Computed values

When KNaMg2H2F4 in Cmmm is calculated with the Bethe-Salpeter equation (on r2SCAN's bands), the S_1 exciton binding energy (BSE) is 1.310 eV, the first bright exciton energy above S_1 is 74 meV, the E(first non-dark singlet) − E(S_1) is 74 meV, the total oscillator strength of the lowest bright exciton is 4.37 per nm³, the lowest bright exciton oscillator strength for optimally polarised light is 13.1 per nm³ and the energy of the lowest singlet exciton relative to the lowest triplet is 715.3 meV.
When BaLa2ZnTe5 in I4/mcm (temperature: 900, bands: hse06, carriers: electrons, doping: 19) is calculated with AMSET without the carriers' screening of phonons (r2SCAN's bands fitted to HSE06's, with spin-orbit coupling), the AMSET thermopower at n = 10¹⁹ cm⁻³ and T = 900 K is -347 uV/K, the maximum n-type power factor at 900 K (AMSET) is 3.4 μW/(cm K²), the peak n-type thermoelectric power factor S²σ at 900 K along the most favorable axis, from AMSET is 5.2 μW/(cm K²), the AMSET peak σS² along the most favourable axis divided by σS² along the least favourable axis at equal n-type doping and 900 K is 602.6 and the maximum figure of merit zT under electron doping at 900 K using an assumed lattice thermal conductivity is 0.24.
We ran rev-vdW-DF2 on Tl2MgSe2 in R-3m and found that its E_form is -0.70 eV atom⁻¹.
When LuPd2Ag2 in Cmmm (spin-orbit: if heavy) is calculated with Ziman's formula (on r2SCAN's electron-phonon coupling, with PBEsol's spin-orbit correction), the r2SCAN phonon-limited temperature coefficient of resistivity α at 300 K with any correction for spin-orbit coupling is 0.349 % per K.
We ran r2SCAN on the (21-31) surface of ScAl3Se6 in P-31c and found that its ionization potential is 6.35 eV.
We ran r2SCAN+U, with HSE06's ε∞ on Li6Mg3CrGe2O12 in P1 and found that its maximum piezoelectric voltage constant g_33 is 181.6 mV m/N, its highest piezoelectric coupling k² for thickness-longitudinal vibration is 15.3 %, its k²_max (thickness-shear mode) is 18.1 % and its maximum piezoelectric energy-harvesting FOM (e31,f)²/(ε_0ε_r) is 13.7 GPa.
We ran r2SCAN+rVV10 on CdTe2 in Pnnm and found that its modulus of rigidity is 12 GPa and its tensile modulus is 32 GPa.
When the (102) surface of Os4Al4Ge3 in P-4c2 is calculated with r2SCAN (remark: may be polar), the specific surface energy is 2.17 J m-2.
We ran r2SCAN+rVV10, from the Fermi surface on CuGa in P-6m2 and found that its mean plasma frequency is 7.87 eV.
We ran r2SCAN on PtGe3O8 in Cmmm (temperature: 300) and found that its r2SCAN BTE lattice thermal conductivity along c at 300 K is 49.90 W/m·K.
We ran r2SCAN on Mg2Ti3Rh2AuIn3 in I-4m2 and found that its incompressibility is 124 GPa.
We ran r2SCAN on Mg5ZrTa2N8 in P1 and found that its incompressibility is 192 GPa.
When KBiP2S6 in P21 is calculated with r2SCAN, the incompressibility is 16 GPa.
When W6Mo in R-3m is calculated with r2SCAN+D4, the calculated band gap is 0.00 eV.
We ran r2SCAN on the (130) surface of Ba4Si4C3 in P21 and found that its specific surface energy is 0.47 J m-2.
When Sc2WB6 in Pbam is calculated with r2SCAN, the volume is 9.8 Å³ per atom.
When Ti6Si2B in P-62m is calculated with r2SCAN, the volume is 14.6 Å³ per atom. In the lab, it shows a volume of 14.86 Å³/atom (diffraction).
We ran r2SCAN on CuSbTe2 in P3m1 and found that its E_form is -0.07 eV atom⁻¹.
We ran r2SCAN, static, by perturbation theory on BP3O6N2 in C2 and found that its largest zero-frequency second-harmonic coefficient d for co-polarized fields is 1.73 pm/V and its powder-averaged static SHG coefficient is 1.18 pm/V.
We ran r2SCAN+U on CsCuO in I4/mmm (temperature: 300) and found that its maximum directional κ_L at 300 K from the r2SCAN+U phonon Boltzmann transport equation is 1.32 W/m·K, its r2SCAN+U BTE mean phonon thermal conductivity at 300 K neglecting phonon-isotope scattering is 1.22 W/m·K, its four-phonon scattering fraction for heat-carrying modes at 300 K from the Boltzmann transport equation with r2SCAN+U is 13.6 %, its MFP above which phonons contribute half of κ_L at 300 K from the Boltzmann transport equation with r²SCAN+U is 13.5 nm, its κ_L along a at 300 K (BTE, r2SCAN+U) is 1.16 W/m·K and its κ_lat,b (300 K, BTE, r²SCAN+U) is 1.16 W/m·K.
We ran r2SCAN+rVV10 on the (10-1) surface of Na2NbSe3 in C2/m and found that its vacuum work function is 3.69 eV.
We ran r2SCAN+rVV10 on Sn5PoTe4 in I4/m and found that its modulus of rigidity is 32 GPa and its tensile modulus is 77 GPa.
We ran r2SCAN+rVV10 on La4Si3 in I-43d and found that its net spin moment is 0.00 μB/atom.
We ran r2SCAN, of the electrons alone, at long wavelengths on BiAl2Te4 in P4/nnc and found that its birefringence Δn is 0.272 and its refr. index is 2.954.